Simulation summary

We ran DFT (PBE) on Li7TaO6 in R3 (+1.5% uniaxial strain along [1-100], other dimensions held) (remark: doubtful) and found that its electron effective mass is 2.38 electron masses.
We ran GW (G0W0@PBE) on wurtzite LiBr in P63mc and found that its calculated smallest direct gap is 7.349 eV. In the lab, LiBr (NaCl structure, Fm-3m) shows a band gap of 7.95 eV.
When GaSc5N6 in P-6m2, No. 187 is calculated with DFT (r2SCAN), the volume is 13.1 Å³ per atom.
When marcasite-type RuP2 is calculated with DFT (PBEsol), the elastic Debye temperature is 656.0 K.
When PtNi2Pd2Si3 in Pm, No. 6 is calculated with DFT (r2SCAN) (remark: doubtful: it includes the strain energy of another functional's geometry), the formation energy is -0.38 eV per atom.
When ScCo6Ge6 in P6/mmm is calculated with MACE-MPA-0 (machine-learned potential), the formation energy is -0.37 eV per atom.
When Sn4AuIn4Ag in C2, No. 5 ((010) plane strained biaxially by +2.4%) is calculated with DFT (PBEsol) (remark: doubtful), the density of states within about 0.2 eV of the Fermi level is 0.537 states/eV per atom and the energy relative to the unstrained cell is 3.636 meV/atom.
We ran GW (G0W0@PBE) on ordered AlSe0.75S0.25 in P3m1, No. 156 (same cell size and shape as Ga4Se3S) and found that its calculated smallest direct gap is 2.941 eV.
When ordered In0.5Al0.5P in P3m1, No. 156 (same cell size and shape as InAlAs2) is calculated with DFT (PBEsol), the shear modulus (Hill average) is 35.62 GPa, the Young's modulus (Hill average) is 84.52 GPa, the elastic constant C11 is 95.75 GPa, the elastic constant C12 is 23.78 GPa and the elastic constant C13 is 13.81 GPa.
When Zn2SSe in P-4m2 is calculated with PBE+D3(BJ), the volume is 20.9 Å³ per atom.
When ordered AlAs0.5Sb0.5 in P-4m2, No. 115 is calculated with DFT (LDA), the lowest optical phonon at the zone centre (negative if imaginary) is 75.78 cm⁻¹.
We ran DFT (PBE) on AgLiF2 in R-3m, No. 166 and found that its lowest optical phonon at the zone centre (negative if imaginary) is 88.79 cm⁻¹, its mean electronic relative permittivity is 3.826, its long-wavelength refractive index (mean over directions) is 1.956 and its birefringence (extraordinary less ordinary index) is -0.254.
We ran PBE+D3(BJ) on In8Te2Se3S3 in Pm, No. 6 ((001) plane strained biaxially by +1.5%) and found that its lattice constant a is 7.074 Å, its lattice constant b is 4.102 Å, its lattice constant c is 16.57 Å, its density is 5.205 g/cm³, its mean distance to the nearest neighbour is 2.627 Å and its shortest distance from S to its first shell of neighbours is 2.540 Å.
When CuAgCl2 in P3m1, No. 156 (under an applied pressure of 6 GPa) is calculated with GLLB-SC, the calculated smallest direct gap is 1.956 eV.
We ran DFT (PBE) on cubic CdTe (-1.6% strain applied along the [001] axis) and found that its volume is 35.7 Å³ per atom. In the lab, unstrained CdTe (F-43m) shows a volume of 34.01 Å³/atom (diffraction).
We ran DFT (LDA) on TaTiTe4 in P-3m1, No. 164 and found that its density of states within about 0.2 eV of the Fermi level is 0.589 states/eV per atom.
When SnSrO3 in Pm-3m, No. 221 (same cell size and shape as SrTiO3) is calculated with PBEsol+U, the calculated band gap is 3.07 eV. Experimentally, unstrained SnSrO3 (Pnma) has a band gap of 3.9 eV (powder, 295 K, UV-Vis-NIR reflectance).
When MoWTaP3 in Amm2, No. 38 (+2.4% strain applied along the [100] axis) is calculated with DFT (PBE), the density of states within about 0.2 eV of the Fermi level is 0.434 states/eV per atom, the energy relative to the unstrained cell is 8.895 meV/atom and the uniaxial stress, positive in tension is 7.805 GPa.
When β-Sn3N4 in P63/m is calculated with PET-MAD-S 1.6 (machine-learned potential), the lowest optical phonon at the zone centre (negative if imaginary) is 41.95 cm⁻¹.
We ran DFT (r2SCAN) on Cu4CoIrMoW in Amm2, No. 38 ((001) plane strained biaxially by -0.5%) and found that its density of states within about 0.2 eV of the Fermi level is 0.890 states/eV per atom, its energy relative to the unstrained cell is 0.669 meV/atom and its mean in-plane stress, positive in tension is -1.459 GPa.
We ran PET-OMat-S (machine-learned potential) on TaHfCo4Si4 in Cmmm, No. 65 and found that its shear modulus (Hill average) is 93.94 GPa, its Young's modulus (Hill average) is 242.7 GPa, its Poisson's ratio (Hill average) is 0.292, its longitudinal speed of sound in a polycrystal is 5.961 km/s, its transverse speed of sound in a polycrystal is 3.231 km/s and its elastic Debye temperature is 455.8 K.
When Rb2WCl6 in Fm-3m (at 2 GPa) is calculated with MACE-MPA-0 (machine-learned potential), the volume is 27.0 Å³ per atom. Experiment gives Rb2WCl6 (Fm-3m) at ambient pressure a volume of 27.42 Å³/atom (293 K, diffraction).
When NiAs2 in Pa-3, No. 205 (same cell size and shape as PtAs2) is calculated with DFT (PBE), the bulk modulus is 56 GPa.
We ran DFT (PBEsol) on ordered Mg0.5Zn0.5O in P-4m2, No. 115 ((001) plane strained biaxially by +2.4%) and found that its hole mass (harmonic mean over directions) is 0.915 m_e, its energy relative to the unstrained cell is 3.549 meV/atom and its mean in-plane stress, positive in tension is 1.951 GPa.
When SnZn2GeO6 in R3, No. 146 (-1.5% strain applied along the [0001] axis) is calculated with HSE06@PBE, the calculated smallest direct gap is 3.349 eV.
We ran revTPSS on Pd6AlBBi in P-6 (-3.6% uniaxial strain along [0001], other dimensions held) and found that its density of states within about 0.2 eV of the Fermi level is 0.312 states/eV per atom.
We ran DFT (r2SCAN) on Zn3CaO4 in Amm2, No. 38 and found that its formation energy is -1.93 eV per atom.
We ran CHGNet 0.3.0 (machine-learned potential) on Re2VAl in F-43m, No. 216 (-1.5% strain applied along the [001] axis) and found that its energy relative to the unstrained cell is 0.014 meV/atom and its uniaxial stress, positive in tension is -0.113 GPa.
We ran DFT (PBEsol) on ordered Sn0.2Si0.8C in Cm, No. 8 (+1% strain applied along the [010] axis) and found that its volume is 11.4 Å³ per atom.
When CrN in I4/mmm, No. 139 ((001) plane strained biaxially by +2.4%) is calculated with DFT (LDA) (remark: doubtful: the average over energy may be far from the value at the Fermi level itself, and can even change the other way), the density of states within about 0.4 eV of the Fermi level is 0.783 states/eV per atom.
When InZnScO4 in R3m, No. 160 (-2.4% strain applied along the [11-20] axis) is calculated with DFT (LDA), the calculated smallest direct gap is 1.784 eV.
When Si2CGe in Pmn21 (+1.2% shear strain between [001] and [010]) is calculated with DFT (PBEsol), the mean distance to the nearest neighbour is 2.016 Å, the shortest distance from Si to its first shell of neighbours is 1.906 Å and the longest distance from Si to its first shell of neighbours is 1.982 Å.